Computed values

Within PBEsol, ZrTaC2 (R-3m) is found to have a density of states N(E) averaged over approximately EF ± 0.2 eV of 0.284 states/eV per atom and a mean carrier speed at the Fermi energy of 7.230 10⁵ m/s. In experiments on Sn (Fd-3m), the bulk modulus is 42.5 GPa (semiconducting form). Within LDA, alpha-Sn (Fd-3m, #227) is found to have an incompressibility of 45 GPa. SnSi3Ge4 (Cm) was studied in CHGNet 0.3.0 (machine-learned potential), where its E_rel (reference: Cm ordering, 33% unlike pairs) equals -8.841 meV/atom. Within PBE, SrSnO3 (Pm-3m, #221) (on the lattice of BaSnO3) is found to have a VRH Poisson's ratio of 0.225, a polycrystalline longitudinal elastic wave velocity vl of 6.104 km s⁻¹, a shear sound speed (polycrystalline) of 3.636 km s⁻¹ and a Debye characteristic temperature from elastic data of 490.2 K. Within LDA, EuPbTi2O6 (I-42m, #121) (on the lattice of BaEuTi2O6) is found to have a net magnetization of 0.68 μB/atom. Within MACE-MPA-0 (machine-learned potential), CaAl2HfO6 (I-42m) is found to have a mean atomic volume of 10.0 Å3/atom. Within LDA, PbC (R-3m, #166) is found to have a density of states N(E) averaged over approximately EF ± 0.2 eV of 0.338 states/eV per atom and a mean carrier speed at the Fermi energy of 7.718 10⁵ m/s. In experiments on unstrained Fe3PO7 (rhombohedral, R3m), the ordered moment is 4.14 μB (for Fe, neutron powder diffraction). grattarolaite (Fe3PO7) (-2.25% biaxial strain in the (0001) plane) was studied in r2SCAN (remark: not the ground state), where its largest on-site spin moment equals 4.166 Bohr magnetons, its ΔE vs. the undeformed cell equals 6.798 meV/atom and its direction-averaged in-plane stress σip (positive for tension) equals -3.811 GPa. Within PBE+U, Li2VP2O8 (Cc, #9) is found to have an E_f of -2.69 eV atom⁻¹. Ge3N4 (I-43d, #220) was studied in HSE06@PBE, where its theoretical energy gap equals 2.98 eV. Within r2SCAN, CaIn2 (P6_3/mmc, #194) (-1.2% biaxial strain in the (0001) plane) is found to have a strain perpendicular to the (0001) plane of 0.580 %. Within PBE, Sr2TlAsI2 (P-6m2, #187) (+2.25% biaxial strain in the (0001) plane) is found to have a theoretical energy gap of 0.44 eV.